Computed values

Crystal  Space group  Case  Method  Remark  Largest spin moment on one atom [μB]  observed
rhombohedral CrCl3  R-3  sheet, 2 layers  HSE06  -  2.778  -
CrNbSe4  Pmn2_1  -  HSE06  -  3.067  -
InSi19C20  R3m  -  AM05  doubtful: the moment doesn't fit the electron count, so bands are partly filled on this k-mesh  0.085  -
AuCrV2O7  C2  -  PBEsol  -  2.157  -
MnCrAl2O4Cl4  Fmm2  sheet, 1 layer  r2SCAN+rVV10  -  3.297  -
alpha′-CoFe  -  -  PW91  -  2.790  ordered moment = 2.9 μB (for Fe)
Ga5AlPAs5  Pm  neutral arsenic-on-gallium antisite defect (AsGa) (site 5 of 5), 24-atom cell  r²SCAN  -  0.001  -
Cu  -  (110) film, about 10 Å thick, with Ni for the outermost Cu  LDA  -  0.295  -
Ni2O3 (0001) surface  R-3c  4.4 Å film  r²SCAN  -  1.429  -
MnPtS4  -  freestanding sheet  PBE  -  2.970  -
C2/c clinoferrosilite (FeSiO3)  -  (001) surface plane, 9.9 Å film  LDA  -  3.736  -
TiVO4 (010) surface  Cmmm  6.5 Å film  BLYP  -  0.974  -
ilmenite-type MgMnO3  -  -  r²SCAN  -  2.804  ordered moment = 2.527 μB (for Mn, 3 K, powder neutron diffraction)
NaCl-type GdSb (001) surface  -  15.3 Å film  LDA  -  6.781  -
EuCo2Si2  I4/mmm  -  PBE  -  6.403  -
cubic perovskite KNiF3  Pm-3m  -  PBE  -  1.540  ordered moment = 2.2 μB (perovskite, for Ni)
ThCr2Si2-type SrCo2P2 (101) surface  -  3.5 Å film  PBE  -  0.777  -
ordered HgS0.8Te0.2  I-4m2  phosphorus replacing tellurium (PTe), 1 in 5  HSE03  -  0.172  -
TiZr2NbO8  Pmmm  -  PBE  doubtful: the run may have ended in a false, metastable or unconverged electronic or spin state  0.000  -
BaFeF4  Cmc2_1  -  PBEsol  -  3.541  ordered moment = 4.1 μB (for Fe, 4.2 K)
Fe2CoNi (110) surface  P4/mmm  4.1 Å film  BLYP  -  2.873  -
CuCr2S4  I41/amd  -  HSE06  -  2.744  -
VO2(R)  -  (001) surface plane, 7.1 Å film  PBE+U  -  1.232  -
LiCoF4  P2_1/c  -  WC  not the ground state  3.077  ordered moment = 3.62 μB (for Co, 2 K, neutron powder diffraction)